Computed values

r²SCAN+rVV10 predicts that trigonal YCu3P2 (#164) has an average volume per atom of 15 Å³ per atom.
PET-OMat-S (machine-learned potential) predicts that orthorhombic Zr4Cr2Ti5Mn (#38) has an average volume per atom of 17 Å³ per atom.
HSE06 predicts that orthorhombic CsI2Br (#62) has an average volume per atom of 48 Å³ per atom.
MACE-MPA-0 (machine-learned potential) gives tetragonal Cs2LiAgBr3Cl (#99) an average volume per atom of 36 Å³ per atom.
r²SCAN predicts that hexagonal Si3C (#187) has an average volume per atom of 15 Å³ per atom.
r²SCAN gives tetragonal ScV2 (#139) an average volume per atom of 17 Å³ per atom.
PBEsol gives orthorhombic YGaAlN3 (#44) an average volume per atom of 13 Å³ per atom.
r²SCAN gives trigonal Sr5Sb4O15 (#164) an average volume per atom of 13 Å³ per atom.
r²SCAN predicts that BaSrIrBiO6 (P1) has an average volume per atom of 15 Å³ per atom.
r²SCAN predicts that orthorhombic Pd7PbAs2 (#69) has an average volume per atom of 17 Å³ per atom.
PBEsol gives monoclinic Sr2Li2CuAgO4 (#5) an average volume per atom of 14 Å³ per atom.
r²SCAN+rVV10 predicts that hexagonal FeAl6Ge2 (#189) has an average volume per atom of 16 Å³ per atom.
r²SCAN gives orthorhombic Mo2WNi3P3 (#38) an average volume per atom of 12 Å³ per atom.
r²SCAN predicts that monoclinic Li5CaZn5Sn (#8) has an average volume per atom of 18 Å³ per atom.
r²SCAN predicts that rhombohedral MnFe2Ni (#166) (remark: doubtful) has an average volume per atom of 12 Å³ per atom.
r²SCAN predicts that A15 Cr3Si has an average volume per atom of 11 Å³ per atom. In the lab, Cr3Si (Pm-3n) shows a volume of 11.81 Å³/atom (diffraction).
PBEsol gives VPd2NiGe2 (P-4m2) an average volume per atom of 14 Å³ per atom.
PET-OMAD-S (machine-learned potential) gives HfTa2N (P4/nmm) an average volume per atom of 15 Å³ per atom.
LDA predicts that monoclinic HfSn2S6 (#12) has an average volume per atom of 22 Å³ per atom.
PET-OMAD-S (machine-learned potential) gives CsAgCl2 (P4/nmm) an average volume per atom of 30 Å³ per atom. Experiment gives CsAgCl2 (Cmcm) a volume of 29.84 Å³/atom (diffraction).
PET-OMat-S (machine-learned potential) gives tetragonal CaLaCo4Ge4 (#123) an average volume per atom of 17 Å³ per atom.
PBEsol predicts that tetragonal RbKTlFeO4 (#82) (remark: not the ground state) has an average volume per atom of 18 Å³ per atom.
EAM (force field) gives Mg2PdAl (P63/mmc) an average volume per atom of 20 Å³ per atom.
r²SCAN predicts that tetragonal VP (#109) has an average volume per atom of 13 Å³ per atom. When VP (P63/mmc) is measured, the volume is 13.62 Å³/atom (diffraction).
r²SCAN gives trigonal PtAu2 (#164) an average volume per atom of 17 Å³ per atom.
r²SCAN gives monoclinic Nb2MoWB2 (#6) an average volume per atom of 13 Å³ per atom.
r²SCAN gives monoclinic BaSrPdAg (#5) an average volume per atom of 31 Å³ per atom.
PET-OMat-S+D3(BJ) (machine-learned potential) gives monoclinic Bi2Sb2S2TeSe3 (#8) an average volume per atom of 27 Å³ per atom.
r²SCAN predicts that Tl2LaInO4 (P2/m) has an average volume per atom of 17 Å³ per atom.
PET-OMat-S (machine-learned potential) predicts that monoclinic InGa4Al (#12) has an average volume per atom of 21 Å³ per atom.
PBEsol gives monoclinic NaLa2TlSe2S2 (#10) an average volume per atom of 28 Å³ per atom.
r²SCAN predicts that TaNbMo2 (P4/mmm) has an average volume per atom of 17 Å³ per atom.